Simulation summary

Zr₄InC₂ (Cmcm) by r2SCAN, Reuss's bound at 300 K -> r2SCAN Reuss-averaged bulk modulus at 300 K 145.6 GPa
3C-carborundum by r2SCAN, Reuss's bound at 300 K -> r2SCAN Reuss-averaged bulk modulus at 300 K 221.0 GPa; vs measured: bulk modulus 221 GPa (zinc-blende (B3, 3C), powder, 300 K, in situ synchrotron XRD)
CaRuRhSi₂ (I4̄m2) by r2SCAN, Reuss's bound at 300 K -> r2SCAN Reuss-averaged bulk modulus at 300 K 118.6 GPa
Mn₂VO₅ (C2/c) by r2SCAN, Reuss's bound at 300 K -> r2SCAN Reuss-averaged bulk modulus at 300 K 111.0 GPa
rock-salt hafnium(III) nitride (Fm3̄m) by r2SCAN, Reuss's bound at 300 K -> r2SCAN Reuss-averaged bulk modulus at 300 K 272.7 GPa; vs measured: bulk modulus 260 GPa
ordered Hf₀.₂₅Ti₀.₇₅B₂ (P6/mmm) by r2SCAN, Reuss's bound at 300 K -> r2SCAN Reuss-averaged bulk modulus at 300 K 246.7 GPa
RbGeH (P2₁/m) by r2SCAN+rVV10, Reuss's bound at 300 K -> r2SCAN Reuss-averaged bulk modulus at 300 K 15.4 GPa
Mn₃Fe₂Si₃ (P6₃/mcm) by r2SCAN, Reuss's bound at 300 K -> r2SCAN Reuss-averaged bulk modulus at 300 K 144.6 GPa
Ti₄GaC₃ (P6₃/mmc) by r2SCAN, Reuss's bound at 300 K -> r2SCAN Reuss-averaged bulk modulus at 300 K 178.4 GPa
β-cadmium diphosphide by r2SCAN, Reuss's bound at 300 K -> r2SCAN Reuss-averaged bulk modulus at 300 K 60.1 GPa
Cd₃BeS₄ (I4̄2m) by r2SCAN, Reuss's bound at 300 K -> r2SCAN Reuss-averaged bulk modulus at 300 K 66.2 GPa
Mg₅Pd₁₀Si₁₆ (F4̄3m) by r2SCAN, Reuss's bound at 300 K -> r2SCAN Reuss-averaged bulk modulus at 300 K 118.5 GPa
Sc₅O₇ (C2/m) by r2SCAN, Reuss's bound at 300 K -> r2SCAN Reuss-averaged bulk modulus at 300 K 182.8 GPa
NiMnFeS₄ (Imma) by r2SCAN, Reuss's bound at 300 K -> r2SCAN Reuss-averaged bulk modulus at 300 K 79.9 GPa
Gd₂CI (P6₃/mmc) by r2SCAN, Reuss's bound at 300 K -> r2SCAN Reuss-averaged bulk modulus at 300 K 62.4 GPa
pyrochlore Tm₂Mn₂O₇ by r2SCAN, Reuss's bound at 300 K -> r2SCAN Reuss-averaged bulk modulus at 300 K 213.3 GPa
Ca₂Pd₃O₈ (C2/m) by r2SCAN, Reuss's bound at 300 K -> r2SCAN Reuss-averaged bulk modulus at 300 K 122.7 GPa
Y2Ni2Al (Immm) by r2SCAN, Reuss's bound at 300 K -> r2SCAN Reuss-averaged bulk modulus at 300 K 91.0 GPa
MgTi₃N₄ (Cmmm) by r2SCAN, Reuss's bound at 300 K -> r2SCAN Reuss-averaged bulk modulus at 300 K 248.7 GPa
zircon-type NbBO₄ by r2SCAN, Reuss's bound at 300 K -> r2SCAN Reuss-averaged bulk modulus at 300 K 262.0 GPa
X2-Sc2SiO5 (C2/c) by r2SCAN, Reuss's bound at 300 K -> r2SCAN Reuss-averaged bulk modulus at 300 K 131.6 GPa
Hf₂Zr₃N₄ (P3̄m1) by r2SCAN, Reuss's bound at 300 K -> r2SCAN Reuss-averaged bulk modulus at 300 K 219.4 GPa
ZnIn₂GeN₄ (I4̄2m) by r2SCAN, Reuss's bound at 300 K -> r2SCAN Reuss-averaged bulk modulus at 300 K 152.9 GPa
Nb3Se2 (I4/mmm) by r2SCAN+rVV10, Reuss's bound at 300 K -> r2SCAN Reuss-averaged bulk modulus at 300 K 48.6 GPa
Mg2ZnN2 (I4/mmm) by r2SCAN, Reuss's bound at 300 K -> r2SCAN Reuss-averaged bulk modulus at 300 K 111.3 GPa
Hf₃Nb₂Ga₃ (P6₃/mcm) by r2SCAN, Reuss's bound at 300 K -> r2SCAN Reuss-averaged bulk modulus at 300 K 142.2 GPa
wolframite-type ScNbO4 (P2/c) by r2SCAN, Reuss's bound at 300 K -> r2SCAN Reuss-averaged bulk modulus at 300 K 175.6 GPa
olivine-type beryllium aluminium oxide by r2SCAN, Reuss's bound at 300 K -> r2SCAN Reuss-averaged bulk modulus at 300 K 226.4 GPa; vs measured: bulk modulus 242 GPa (high-pressure X-ray diffraction)
Y2Mo2C3 (C2/m) by r2SCAN, Reuss's bound at 300 K -> r2SCAN Reuss-averaged bulk modulus at 300 K 156.1 GPa
L10 CoPt (P4/mmm) by r2SCAN, Reuss's bound at 300 K -> r2SCAN Reuss-averaged bulk modulus at 300 K 211.2 GPa
Rb₂Li₂SiO₄ (P1̄) by r2SCAN, Reuss's bound at 300 K -> r2SCAN Reuss-averaged bulk modulus at 300 K 42.5 GPa
antiperovskite K₃OI by r2SCAN, Reuss's bound at 300 K -> r2SCAN Reuss-averaged bulk modulus at 300 K 19.4 GPa